Computed values

HfTiN2 [P4/mmm] by PBE -> volume 10.8 Å³ per atom
Sn2CuAg5 [Pmm2, No. 25], uniaxial strain ∥ [100]: -3% by PBEsol -> volume 17.4 Å³ per atom
NaYZr2O6 [Amm2] by SevenNet-0 (machine-learned potential) -> volume 14.5 Å³ per atom
SnZnNb6 [Pm-3, No. 200] by MACE-MPA-0 (machine-learned potential) -> volume 18.2 Å³ per atom
In3P2As [P3m1], +0.75% biaxial strain in the (0001) plane by LDA -> volume 25.8 Å³ per atom
SnCdSe2 [R-3m, No. 166] by MACE-MPA-0 (machine-learned potential) -> volume 25.8 Å³ per atom
La4Se3S2O2 [Amm2], at 1 GPa by PW91 -> volume 25.2 Å³ per atom
TiSi3O8 [P-4m2, No. 115] by r2SCAN -> volume 18.6 Å³ per atom
L10 PtPd [P4/mmm], +0.75% biaxial strain in the (001) plane by PET-OMat-S (machine-learned potential) -> volume 15.4 Å³ per atom
zinc blende AlAs, uniaxial strain ∥ [111]: -2% by GFN1-xTB (tight binding) -> volume 21.5 Å³ per atom; vs expt.: unstrained AlAs (F-43m): volume = 22.67 Å³/atom (diffraction)
SnHfPb2O6 [Amm2, No. 38] by MACE-MPA-0+D3(BJ) (machine-learned potential) -> volume 14.1 Å³ per atom
PbSi4C3Ge2 [R3m, No. 160] by rev-vdW-DF2 -> volume 15.3 Å³ per atom
NiPt2Co [Cmmm, No. 65], biaxial ε∥ = +1.5%, (100) plane by PBEsol (remark: not the ground state) -> volume 13.1 Å³ per atom
cubic BaTiO3 [Pm-3m], -2.4% biaxial strain in the (001) plane by PBEsol -> volume 12.2 Å³ per atom; vs expt.: unstrained BaTiO3 (Pm-3m): volume = 12.86 Å³/atom (diffraction)
VTaS5 [I4mm, No. 107], at 2 GPa by PET-OMat-S (machine-learned potential) -> volume 30.8 Å³ per atom
GdNbO4 [I41/amd] by MACE-MPA-0 (machine-learned potential) -> volume 15.6 Å³ per atom
ZnN2H4Te [P21] by r2SCAN -> volume 13.3 Å³ per atom; vs expt.: volume = 13.15 Å³/atom (293 K, diffraction)
Bi2LaO4Cl [P4/mmm, No. 123] by PBEsol -> volume 17.4 Å³ per atom
B6N5Sb [P-62m, No. 189] by GFN1-xTB (tight binding) -> volume 10.2 Å³ per atom
YInAlGaO6 [R3], +1% biaxial strain in the (0001) plane by r2SCAN+D3(BJ)-ATM -> volume 10.7 Å³ per atom
ordered InAs0.5Sb0.5 [P-4m2, No. 115] by SCAN -> volume 31.2 Å³ per atom
fcc Ni by SCAN -> volume 10.4 Å³ per atom; vs expt.: volume = 10.94 Å³/atom (diffraction)
VTiO4 [P-421m, No. 113] by PET-OMat-S (machine-learned potential) -> volume 10.5 Å³ per atom
PtSn4 [Ccce], +2% biaxial strain in the (001) plane by r2SCAN -> volume 24.4 Å³ per atom; vs expt.: unstrained PtSn4 (Ccce): volume = 23.39 Å³/atom (diffraction)